With BEEF-vdW, we obtain for RbMnSb (P4/nmm) a largest spin moment on one atom of 4.016 μB. As measured, it has an ordered moment of 4.22 μB (powder, for Mn, 9.9 K, neutron diffraction).
With SevenNet-0 (machine-learned potential), we obtain for trigonal SrB2O3F2 (#157) a volume of 10 Å³/atom.
Calculations on K3CeAs2S8 (P21/c) with DFT-PBEsol yield a density of 2.876 g/cm³, a mean distance to the nearest neighbour of 2.450 Å, a lattice constant a of 9.405 Å, a lattice constant b of 16.76 Å, a lattice constant c of 9.748 Å and a β of the conventional cell of 93.92 °.
Calculations on rhombohedral Tl3AsS3 (#160) with GW (G₀W₀@PBE) yield a calculated band gap of 1.3 eV.
With DFT-HSE06, we obtain for MgZn3Hg2Te6 (C2) (-0.8% biaxial strain in the (001) plane) a calculated smallest direct gap of 1.516 eV, an energy relative to the unstrained cell of 0.715 meV/atom and a mean in-plane stress, positive in tension of -0.428 GPa.
With DFT-PBEsol, we obtain for MgBi2O6 (P-421m) an energy relative to the P42/mnm order of 98.37 meV/atom.
Calculations on triclinic C26H12Se8 (#2) with HSE06+D3(BJ) (remark: doubtful: it includes the strain energy of another functional's geometry) yield a formation energy of 0.2 eV/atom.
Calculations on tetragonal Gd2MoO6 (#121) with mBEEF (remark: doubtful) yield a mean electron effective mass of 3.08 m_e.
Calculations on trigonal WSn4C5 (#156) with BEEF-vdW yield a reflectance at 589 nm of 33.61 %, a refractive index at 589 nm of 3.429, an extinction coefficient at 589 nm of 1.022, a refractive index at 193 nm of 2.034 and an extinction coefficient at 193 nm of 2.336.
Calculations on rhombohedral In4Cd3 (#166) with DFT (LDA) (remark: doubtful: it relaxed to a cell whose proportions differ from the given one's by over 8%) yield a density of states within about 0.2 eV of the Fermi level of 0.398 states/eV per atom.
Calculations on rhombohedral K5AuAs2 (#166) with rSCAN (remark: doubtful: it includes the strain energy of another functional's geometry) yield a formation energy of -0.5 eV/atom.
With DFT-r2SCAN, we obtain for orthorhombic ordered Mn2Ga0.5In0.5 (#65) (remark: doubtful: a missing or small moment may come from starting with too little spin, or none) a formation energy of 0.4 eV/atom.
With TM, we obtain for triclinic Ag5Sn2 (#2) (under biaxial strain of +0.8% in the (010) plane) a density of states within about 0.2 eV of the Fermi level of 0.321 states/eV per atom.
Calculations on AsTe2 (R-3m) with optB86b-vdW yield a volume of 28 Å³/atom.
With r²SCAN+SOC, we obtain for hexagonal CrSn2 (#180) a net magnetic moment of 1.0 μB/atom.
With MACE-MPA-0+D3(BJ) (machine-learned potential), we obtain for rhombohedral NaLi2Rh3O6 (#148) (remark: without LO-TO splitting) a highest zone-center phonon frequency of 488 cm-1.
With DFT-PBEsol, we obtain for orthorhombic SrScAgTe3 (#63) a formation energy of -1.1 eV/atom.
Calculations on rhombohedral ordered Cd0.8Zn0.2O (#160) (8 GPa) with DFT-PBEsol yield a volume of 14 Å³/atom.
With DFT-PBEsol, we obtain for rhombohedral ordered ZnS0.6Se0.4 (#160) (uniaxial strain ∥ [0001]: -1.5%) a mean electron effective mass of 0.14 m_e.
With DD-r²SCANH, we obtain for tetragonal ordered SrSe0.5Te0.5 (#129) a calculated band gap of 3.2 eV.
With BEEF-vdW, we obtain for tetragonal Co4Si (#87) (↑↑↓ spin order) a density of states within about 0.4 eV of the Fermi level of 1.706 states/eV per atom and a largest spin moment on one atom of 0.000 μB.
With TPSS, we obtain for hexagonal ZrO (P-62m) (at 10 GPa) a volume of 12 Å³/atom. In the lab, ZrO (Fm-3m) at ambient pressure shows a volume of 12.33 Å³/atom (diffraction).
With DFT-r2SCAN, we obtain for VCrPt2 (P4/mmm) (remark: doubtful: the run may have ended in a false, metastable or unconverged electronic or spin state) a net magnetic moment of 0.8 μB/atom.
With rVV10, we obtain for IrF2I2 (Cmmm) (remark: doubtful: it relaxed to a cell whose proportions differ from the given one's by over 8%) a density of states within about 0.4 eV of the Fermi level of 0.325 states/eV per atom, a shear modulus (Hill average) of 24.00 GPa, a Young's modulus (Hill average) of 60.63 GPa, a highest zone-centre vibration of the computed cell of 484.4 cm⁻¹ and a Poisson's ratio (Hill average) of 0.263.
With PET-OMAD-S (machine-learned potential), we obtain for orthorhombic Ag7In (#47) a shear modulus (Hill average) of 34.24 GPa, a Young's modulus (Hill average) of 92.65 GPa, a Poisson's ratio (Hill average) of 0.353, a longitudinal speed of sound in a polycrystal of 3.792 km/s, a transverse speed of sound in a polycrystal of 1.808 km/s and an elastic Debye temperature of 234.3 K.
Calculations on Ca2BiInS5 (Cmc21) (at 2 GPa) with DFT-HSE06 yield a calculated smallest direct gap of 2.805 eV.
With DFT-r2SCAN, we obtain for monoclinic TiSSe (#9) an energy relative to the I212121 order of -0.050 meV/atom.
With DFT-PBEsol, we obtain for Ba2Y2O5 (C2/m) a formation energy of -3.2 eV/atom.
With DFT-PBEsol, we obtain for Ca3Ga4Si2 (C2/m) a volume of 21 Å³/atom.
With DFT-PBEsol, we obtain for tetragonal CoNi5Cu4 (#123) (uniaxial strain ∥ [100]: -1.6%) a net magnetic moment of 0.3 μB/atom.
Calculations on monoclinic YSeS (#8) with B1WC yield a calculated smallest direct gap of 2.834 eV.
With HSE06@PBE, we obtain for orthorhombic ordered Sn0.75Ge0.25O2 (#47) (under biaxial strain of +1% in the (010) plane) a calculated band gap of 2.4 eV.